First-principles data

PBE0 run on In3P2As [#156], +2% biaxial strain parallel to (0001), zero out-of-plane strain finished: calculated minimum direct band gap = 1.660 eV
r2SCAN run on Na6ZnSn2 [#12] (remark: doubtful: the gap is so narrow that the bands may be crossed or inverted) finished: calculated minimum direct band gap = 0.493 eV
PBE run on ScCu2GaO4 [#164] finished: calculated minimum direct band gap = 1.321 eV
PBEsol run on NaAgTe [#129] finished: calculated minimum direct band gap = 0.327 eV
PBEsol run on KYS2 [#166], P = 1 GPa finished: calculated minimum direct band gap = 2.891 eV
GW (G0W0 from PBE) run on tetragonal BTO [#99], (001)-plane biaxial strain: -1% finished: calculated minimum direct band gap = 3.848 eV; vs experiment: unstrained BaTiO3 (tetragonal, P4mm): smallest direct gap = 3.13 eV (single crystal, 298 K, from k^2 extrapolation, optical absorption edge)
HSE06 run on cubic cesium lead trichloride [#221] finished: calculated minimum direct band gap = 2.920 eV
PBE0 run on rutile stannic oxide [#136], P = 5 GPa finished: calculated minimum direct band gap = 3.726 eV; vs experiment: SnO2 (P42/mnm) at ambient pressure: band gap = 3.6 eV (bulk)
mBJ run on LiNO3 [R-3c], +2.25% uniaxial strain along [11-20], other dimensions held finished: calculated minimum direct band gap = 5.226 eV
HSE06@PBE run on Mg2STe [R3m] finished: calculated minimum direct band gap = 2.177 eV
PBEsol run on Cs2LiSbI6 [#225], (001)-plane biaxial strain: +1.5% finished: calculated minimum direct band gap = 2.114 eV
LDA run on hexagonal InGaO3 [P63/mmc] finished: calculated minimum direct band gap = 1.744 eV; vs experiment: InGaO3 (β-Ga2O3 type, C2/m): band gap = 3.3 eV (approximate)
HSE06 run on In3ScAl2N6 [#157] finished: calculated minimum direct band gap = 2.464 eV
HSE06@PBE run on SnGe3SSe3 [#6] finished: calculated minimum direct band gap = 1.331 eV
HSE06@PBE run on Hf2ZrS5Se [P3m1], -1.5% biaxial strain in the (0001) plane finished: calculated minimum direct band gap = 2.112 eV
PBE run on GaN [Fm-3m], on the lattice of AlN finished: calculated minimum direct band gap = 4.547 eV; vs experiment: unstrained GaN (hexagonal, P63mc): band gap = 3.4 eV
PBE run on HfZr3O8 [#115], -1.6% [001] uniaxial strain finished: calculated minimum direct band gap = 4.089 eV
HSE06@PBE run on Ga2AlAs3 [#44], -0.8% [010] uniaxial strain finished: calculated minimum direct band gap = 1.601 eV
PBEsol run on MgIn2SiO6 [#87] finished: calculated minimum direct band gap = 0.939 eV
r2SCAN+rVV10 run on Mo3SnS8 [P-6m2] finished: calculated minimum direct band gap = 1.422 eV
HSE06@PBE run on GeSiN2O [#8], -3% uniaxial deformation along [100], cell otherwise fixed finished: calculated minimum direct band gap = 5.079 eV
PBE0@PBE run on Zr2N2O [#11], (001)-plane biaxial strain: +3% finished: calculated minimum direct band gap = 3.341 eV
GW (G0W0 from PBE) run on wurtzite aluminum arsenide [#186], (0001)-plane biaxial strain: +1% finished: calculated minimum direct band gap = 2.280 eV; vs experiment: unstrained AlAs (F-43m): smallest direct gap = 3.02 eV (300 K)
r2SCAN+rVV10 run on Pb2HfZrO6 [#123] finished: calculated minimum direct band gap = 2.753 eV
PW91 run on Al3GaO6 [R3] finished: calculated minimum direct band gap = 4.628 eV; vs experiment: Al3GaO6 (alloy, R-3c): band gap = 7.88 eV (film, XPS energy-loss onset)
HSE06@PBE run on TaSbO5 [#107], P = 4 GPa finished: calculated minimum direct band gap = 3.983 eV
HSE06@PBE run on Tl2SrPbI6 [#12] finished: calculated minimum direct band gap = 3.172 eV
LDA run on Al4P2AsSb [Cm] finished: calculated minimum direct band gap = 0.848 eV
PBE0@PBE run on La5YO9 [#156], (0001)-plane biaxial strain: +2.4% finished: calculated minimum direct band gap = 6.488 eV
r2SCAN+rVV10 run on indium(III) sulfide (In2S3) [#166] finished: calculated minimum direct band gap = 1.302 eV; vs experiment: In2S3 (β, I41/amd): smallest direct gap = 2.0 eV (300 K, optical)
HSE06@PBE run on tin(IV) sulfide (SnS2) [#227] finished: calculated minimum direct band gap = 2.153 eV; vs experiment: SnS2 (P-3m1): smallest direct gap = 2.88 eV (optical measurement)
RPBE+D3 run on Ga3AlO6 [#8] finished: calculated minimum direct band gap = 2.749 eV; vs experiment: Al0.5Ga1.5O3 (alloy, monoclinic beta, C2/m): band gap = 5.15 eV (film, XPS energy loss onset)